Computed values

compound  space group  theory  remark  E_f [eV per atom]  lab value
Cu3Pt  Pmmm  PBEsol+SOC  doubtful: it includes the strain energy of another functional's geometry  -0.08  Cu3Pt (Pm-3m): formation enthalpy -43.2 kJ/mol, or -0.112 eV per atom
Al2NbRu3  P-3m1  PW91  -  -0.63  -
CuMo  P4/nmm  LAK  doubtful: it includes the strain energy of another functional's geometry  0.29  -
AlCu2Mo  F-43m  GGA-PBE  -  0.16  -
Nb2IrCu  Pmm2  r2SCAN+D3(BJ)-ATM  -  -0.25  -
MgPd3  I4/mmm  GGA-PBE  -  -0.47  -
AuZn2  Fm-3m  PET-OMAD-S (machine-learned potential)  -  -0.10  -
Ag3AuMg4Sb4  P-43m  PET-OMAD-S (machine-learned potential)  -  -0.29  -
Mg2O6SnTi  R3  GGA-PBEsol  -  -2.61  -
AgRuTa2  I4/mmm  GGA-PBEsol  -  0.07  -
LuRu2Si2  I4/mmm  GGA-PBE  doubtful: it includes the strain energy of another functional's geometry  -0.84  -
Si2Sr  R-3m  GGA-PBEsol  -  -0.36  Si2Sr (I41/amd): formation enthalpy -120.9 kJ/mol, or -0.4177 eV/atom (298 K, Knudsen effusion mass spectrometry and weight loss)
TiNbCN  P4/mmm  GGA-PBEsol  -  -1.18  -
Nb2CSn MAX phase  P63/mmc  r2SCAN meta-GGA  -  -0.52  -
AlCTi2 MAX phase  P63/mmc  BLYP  -  -0.81  -
MoWSi4  Cmmm  GGA-PBE  doubtful: it includes the strain energy of another functional's geometry  -0.43  -
AsHgZn  F-43m  LAK  -  0.37  -
LaO3Y  P3m1  SCAN  -  -3.84  -
LiNi2Si  Fm-3m  DFT-LDA  doubtful: it includes the strain energy of another functional's geometry  -0.55  -
rock-salt HfN  Fm-3m  PET-OMat-S (machine-learned potential)  -  -1.81  formation enthalpy -374 kJ/mol (298 K)
half-Heusler GeInLi  F-43m  PET-OMAD-S (machine-learned potential)  -  -0.26  -
ordered Ge0.375Si0.625  P-4m2  GGA-PBEsol  -  0.01  -
AgAl  P3m1  PET-OMat-S (machine-learned potential)  -  -0.05  -
AgBr4Cu3  Pm-3m  PET-OMAD-S (machine-learned potential)  -  -0.17  -
HfZr3N4  Pm-3m  GGA-PBEsol  -  -1.96  -
YScAlN3  P3m1  GGA-PBEsol  -  -1.63  -
AgW2  P-3m1  DFT-LDA  -  0.52  -
C2HfTa  P4/nmm  GGA-PBEsol  -  -0.86  -
CHfMo  R3m  DFT-LDA  -  -0.44  -
ClF3K4  Pm-3m  DFT-LDA  -  -2.62  -
Cd2MgS3  P3m1  PET-OMAD-S (machine-learned potential)  -  -0.89  -
InNTi2  P63/mmc  PET-OMat-S (machine-learned potential)  -  -1.11  -